1. Sr2SnTe3 (Immm): r²SCAN calculated direct gap E_g,dir 1.454 eV
2. AlInAu2S2Se2 (P1, triclinic): r²SCAN+SOC calculated direct gap E_g,dir 2.180 eV
3. Sr2Ca2Cd2P2BiSb (Cm, monoclinic): optB88-vdW calculated direct gap E_g,dir 0.334 eV
4. Rb2GeCl2Br4 (C2/m, monoclinic): HSE06 calculated direct gap E_g,dir 2.041 eV
5. Rb2SnH6 (P-3m1), on the lattice of K2SnH6: HSE06 calculated direct gap E_g,dir 2.406 eV
6. CuLiP2 (C2/m, monoclinic): sX-LDA calculated direct gap E_g,dir 1.816 eV
7. magnesium selenide (P42/mnm, tetragonal), +1.6% biaxial strain parallel to (100), zero out-of-plane strain: M06 calculated direct gap E_g,dir 4.238 eV; vs observed: unstrained MgSe (zinc blende, F-43m): band gap 4.05 eV (300 K)
8. thallous hexafluorophosphate (R-3m, rhombohedral): HSE06 calculated direct gap E_g,dir 7.414 eV
9. GaHg2CuSe4 (I-42m, tetragonal): HSE06 calculated direct gap E_g,dir 0.533 eV, hole effective mass (harmonic mean over directions) 0.133 m0
10. SrB2SiS6 (P1), on the lattice of BaB2SiS6: evGW0@r²SCAN calculated direct gap E_g,dir 4.623 eV
11. GaIn2P2Sb (I-4m2, tetragonal), at p = 0.5 GPa: HSE06 calculated direct gap E_g,dir 0.824 eV
12. InZn2KSe4 (I222, orthorhombic): PBEsol calculated direct gap E_g,dir 1.444 eV
13. hexagonal gallium monotelluride (P63/mmc, hexagonal), +2.4% uniaxial strain parallel to [1-100]: r²SCAN calculated direct gap E_g,dir 0.939 eV; vs observed: GaTe (P63/mmc): smallest direct gap 1.45 eV (film, optical transmission)
14. Mg3ZnSn2O8 (R-3m): DD-r²SCANH+SOC calculated direct gap E_g,dir 4.369 eV
15. phenacite-type trigermanium tetranitride, under biaxial strain of -2% in the (10-10) plane: M05-2X calculated direct gap E_g,dir 7.284 eV
16. Al3PAsSb (Cm, monoclinic): HSE06 calculated direct gap E_g,dir 1.487 eV